Simulation summary

* SrCaPd2O6 (Amm2), -0.8% uniaxial strain along [010]: DFT-PBEsol mean atomic volume 11.6 Å3/atom
* AlCdPTe (R3m, rhombohedral): DFT-PBEsol mean atomic volume 26.3 Å3/atom
* PtCu6Rh (P-6m2, hexagonal): PET-OMat-S (machine-learned potential) mean atomic volume 12.7 Å3/atom
* RhHf (P4/mmm, tetragonal): DFT-r2SCAN mean atomic volume 17.1 Å3/atom; vs experiment: RhHf (Pm-3m): volume 16.80 Å³/atom (diffraction)